First-principles data

[LDA] Ni3Al (Fm-3m): volume = 11 Å³ per atom
[PBEsol] Co3Pt4Sn4 (P3m1, no. 156): volume = 16 Å³ per atom
[PET-OMAD-S+D3(BJ) (machine-learned potential)] S2Zr, two-dimensional crystal, uniaxial Δa/a0 = -1.5%, with a the shortest lattice vector: lowest optical phonon at the zone centre (negative if imaginary) = 154.9 cm⁻¹
[revTPSS] CuO2Zn (P-4m2, no. 115): density of states within about 0.2 eV of the Fermi level = 0.520 states/eV per atom, mean Fermi velocity = 2.012 10⁵ m/s, spin polarisation near the Fermi level = -69.37 %, largest spin moment on one atom = 0.584 μB
[GFN1-xTB (tight binding)] AlGa3N4 (Pm, no. 6), -1.2% [010] uniaxial strain: volume = 13 Å³ per atom
[PBE+D3(BJ)] Li2Nb4O11 (C2/m, no. 12), at a pressure of 9 GPa (remark: doubtful): hole mass (harmonic mean over directions) = 1.906 m_e
[PBE] C5PbSi4 (R3m, no. 160): density = 5.277 g/cm³, mean distance to the nearest neighbour = 1.915 Å, lattice constant a = 3.215 Å, lattice constant c = 40.04 Å, mean distance from the Pb site to its 4 nearest neighbours = 2.187 Å
[PET-MAD-S 1.6 (machine-learned potential)] InMg2N (Cmcm, no. 63): energy of formation = -0.6 eV per atom
[PBEsol] MgZnO2 (Cm), +2% biaxial strain in the (010) plane (remark: doubtful): hole mass (harmonic mean over directions) = 0.903 m_e
[PBEsol] NiSi4Ti2W (Pm, no. 6): volume = 14 Å³ per atom
[PBE] AgCu2Ti (F-43m, no. 216): density of states within about 0.2 eV of the Fermi level = 0.885 states/eV per atom, mean Fermi velocity = 3.015 10⁵ m/s
[MACE-MPA-0 (machine-learned potential)] MnCo3Pt2Pd2 (Pmmm): energy of formation = -0.1 eV per atom
[PBE+D3(BJ)] ClCu2I (P4mm, no. 99): lattice constant a = 3.915 Å, lattice constant c = 5.643 Å, density = 5.559 g/cm³, mean distance to the nearest neighbour = 2.466 Å
[revPBE] YZnIn (Imma): volume = 23 Å³ per atom
[PET-MAD-S 1.6+D3(BJ) (machine-learned potential)] GaIn3S2Se2 (P3m1, no. 156): elastic constant C44 = 10.10 GPa
[CHGNet 0.3.0+D3(BJ) (machine-learned potential)] pyrite-type GeO2, at a pressure of 12 GPa: lowest optical phonon at the zone centre (negative if imaginary) = 102.5 cm⁻¹
[GFN1-xTB (tight binding)] Mo2S3Se, two-dimensional crystal, strained +0.5% along both in-plane axes: mean electron mass = 0.54 electron masses
[r2SCAN] HfSi2 (P6/mmm, no. 191): density of states within about 0.2 eV of the Fermi level = 0.490 states/eV per atom, mean Fermi velocity = 8.064 10⁵ m/s, energy relative to the Cmcm structure = 431.6 meV/atom
[EAM (force field)] CoNiPd2 (P3m1, no. 156): volume = 13 Å³ per atom
[PET-OMAD-S (machine-learned potential)] ScInN2 (C2/m): bulk modulus = 181 GPa
[SevenNet-l3i5 (machine-learned potential)] S2Se3Sn5 (C2/m, no. 12): volume = 27 Å³ per atom
[r2SCAN+rVV10] AuCa6In (C2/m, no. 12): density of states within about 0.2 eV of the Fermi level = 0.941 states/eV per atom
[r2SCAN] BiLi2NbO6 (R-3, no. 148) (remark: doubtful: it includes the strain energy of another functional's geometry): energy of formation = -2.0 eV per atom
[rVV10] MoO3-II, +1.6% [010] uniaxial strain (remark: without LO-TO splitting): top optical phonon = 992 cm⁻¹ [expt.: unstrained MoO3 (orthorhombic alpha, Pnma): highest zone-centre phonon = 996 cm⁻¹ (300 K, micro-Raman)]